Simulation summary

formula  symmetry  theory  remark  calculated band gap [eV]  measured
BaBe2P2  I4/mmm  DFT-HSE06  -  0.8  -
silver magnesium indium selenide (AgMg₂InSe₄)  #31  DFT-HSE06  -  2.3  -
barium copper scandium sulfide (BaCuScS₃)  #63  DFT-HSE06  -  1.8  band gap = 2.06 eV (powder, diffuse reflection spectroscopy)
YIn3S6  P21/m  r2SCAN+rVV10  -  1.6  -
intermetallic Mg₃Ag  #194  DFT-r2SCAN  -  0.0  Mg3Ag (phase not stated): band gap = 0 eV (metallic, no gap)
Mg2Mo3O8  P63mc  r2SCANh  -  2.8  -
monoclinic La₂SiO₅  -  DD-r2SCANH with spin-orbit coupling  -  7.5  optical gap = 4.94 eV (undoped, indirect Tauc plot, diffuse reflectance)
barium strontium oxide (Ba₃SrO₄)  #221  r2SCANh  -  3.2  -
strontium scandium fluoride (SrSc₂F₈)  #12  DD-RSH-CAM with spin-orbit coupling  -  11.9  -
sulvanite Cu3NbTe4  P-43m  DD-r2SCANH with spin-orbit coupling  -  1.5  -
Al₄SiO₈  #2  r2SCAN+rVV10  -  5.4  Al4SiO8 (mullite, Pbam): band gap = 7.7 eV (single crystal, 2:1-mullite)
InAlS3  P61  DD-r2SCANH with spin-orbit coupling  -  4.1  -
C₆O₃N₆  #4  DFT-HSE06  -  3.8  -
AsN₉  #14  HSE06+D3  -  4.5  -
P₂Te₂O₉  #9  DFT-HSE06  -  5.2  band gap = 4.3 eV
Fe3Al2Ge  P63/mmc  DFT-r2SCAN  -  0.0  -
cadmium zinc tin arsenide (CdZnSn₂As₄)  #82  DFT-HSE06  -  0.5  -
UTi3Tc4  Pmmm  DFT-r2SCAN  -  0.0  -
barium zirconium titanium oxide (Ba₄ZrTi₃O₁₂)  #107  G0W0 with spin-orbit coupling  -  3.8  -
silver zinc aluminum telluride (AgZn₂AlTe₄)  #82  DFT-HSE06  -  1.8  -
iron cobalt silicide (FeCoSi)  #164  DFT-r2SCAN  -  0.0  -
CuCd2GaS4  Cm  DFT-HSE06  -  1.3  -
samarium manganese rhodium oxide (Sm₂MnRhO₆)  #14  DFT-HSE06  4f levels left out  2.1  -
scandium gallium sulfide (ScGaS₃)  #36  HSE06+D3  -  1.8  -
PdSe2  C2/c  DFT-HSE06  -  0.9  PdSe2 (distorted pyrite-type orthorhombic, Pbca): band gap = 0.4 eV
La₂GeCl₂  #164  DFT-HSE06  -  0.8  -
barium nickel oxide (Ba₃NiO₄)  #55  DFT-HSE06  -  1.7  -
SrPd3O6  Cmmm  DFT-HSE06  -  1.1  -
potassium gadolinium sulfide (KGdS₂)  #166  DFT-HSE06  -  3.3  KGdS2 (R-3m): band gap = 3.76 eV (doped, band edge in photoluminescence excitation)
cesium tin selenide (CsSnSe₃)  #2  DFT-HSE06  -  1.9  -
sodium indium chloride (NaInCl₃)  #4  DFT-HSE06  -  3.3  -
Ag2CdSiTe4  I-42m  DD-RSH-CAM with spin-orbit coupling  -  1.1  -